Calculated properties

Crystal; Space group; Case; Method; Remark; Result; experimental value
hexagonal O1 Zr3; P6₃22; biaxial ε∥ = -0.5%, (0001) plane; SevenNet-l3i5 (machine-learned potential); -; volume 18.1 Å³ per atom; unstrained O1 Zr3 (R-3c): volume 17.83 Å³/atom (diffraction)
monoclinic Br6 I3 Li1 Rb2; C2/m; -; mBEEF; doubtful; hole mass (harmonic mean over directions) 2.628 m_e; -
monoclinic lanthanum oxyorthosilicate; C2/c; biaxial ε∥ = -3%, (001) plane; GGA-PBEsol; -; volume 15.4 Å³ per atom; -
orthorhombic ordered In₀.₂₅Ga₀.₇₅P₀.₅Sb₀.₅; Cmm2; -; SG4; -; lowest optical phonon at the zone centre (negative if imaginary) 47.98 cm⁻¹; -
Ge2SiN4; I-42d; -1% uniaxial strain along [001]; HSE; -; calculated band gap 4.34 eV; -
tetragonal Al4 Ba1; I4/mmm; -; r²SCAN; without LO-TO splitting; highest zone-center phonon frequency 329 cm⁻¹; -
rhombohedral Cr1 N2 W1; R3m; parallel (FM) spin order; HSE; -; largest spin moment on one atom 2.485 μB; -
monoclinic Br5 Ga1 Na4; C2/m; -; GGA-PBEsol; -; volume 26.7 Å³ per atom; -
cubic tetrachlorosilane; I-43m; at p = 0.5 GPa; rev-vdW-DF2; -; calculated band gap 5.30 eV; -
monoclinic C₇H₅P; Pc; -0.5% axial strain in the [010] direction; r2SCAN0; doubtful: the cell may not be fully relaxed; calculated band gap 4.67 eV; -
Ni3Pt5Si4; I-42m; I-42m order with 42% unlike pairs; optPBE-vdW; -; "density of states within about 0.4 eV of the Fermi level 0.436 states/eV per atom; energy relative to the I-42m order with 75% unlike pairs 23.59 meV/atom"; -
rhombohedral Cl6 Ga1 Y1; R-3; -; r²SCAN; -; formation energy -1.88 eV per atom; -
monoclinic Ir1 Mn3 Rh1 Te8; Cm; at p = 4 GPa; HSEsol; doubtful: it relaxed to a cell whose proportions differ from the given one's by over 8%; calculated band gap 0.00 eV; -
monoclinic Ba1 S4 Sr1 Ti1; P2₁/m; -; GGA-PBEsol; -; mean electron effective mass 1.04 electron masses; -
C40 tantalum disilicide; -; biaxial ε∥ = +1.5%, (0001) plane; CHGNet 0.3.0 (machine-learned potential); -; volume 14.9 Å³ per atom; unstrained TaSi2 (P6422): volume 14.47 Å³/atom (diffraction)
tetragonal Co1 Ru8; I4/mmm; -; GFN1-xTB (tight binding); -; "elastic constant C44 184.2 GPa; Poisson's ratio (Hill average) 0.237; longitudinal speed of sound in a polycrystal 5.837 km/s; transverse speed of sound in a polycrystal 3.426 km/s; elastic Debye temperature 473.9 K"; -